Simulation summary

When AcAuN (space group C2/m) (compare: mixture) is calculated with RPBE, the E_g (RPBE) is 0.17 eV.

When Lu₈B₁₈O₂₇Cl₂₄ (space group P31m) is calculated with r²SCAN+rVV10, the net spin moment is 0.00 Bohr magnetons per atom.

When Sr₂TiVO₆ (space group P4/mbm) is calculated with r²SCAN+U, the calculated band-gap energy is 0.26 eV.

When Ba₄CrO₅ (space group Cmcm) is calculated with r²SCAN+U+rVV10, the volume is 19.3 Å^3/atom.

We ran r²SCAN on UO3 (space group P2/m) and found that its bulk modulus B_0 is 46 GPa.

When OsBe₂ (space group P-62m) is calculated with r²SCAN, the net spin moment is 0.00 Bohr magnetons per atom.

When Cs2Cu3ZrF12 (R-3m) is measured, the volume is 16.79 Å³/atom (292 K, diffraction). We ran HSE on Cs₂Cu₃ZrF₁₂ (space group R-3m) and found that its volume is 17.4 Å^3/atom.

As measured, NiFe2O4 (spinel, Fd-3m) has a density of 5.38 g/cm³ (X-ray density). When NiFe2O4 (space group P-1) is calculated with r²SCAN+U, the calculated density is 5.33 g/cm^3 and the decomposition energy (negative if stable) is 39 meV atom⁻¹.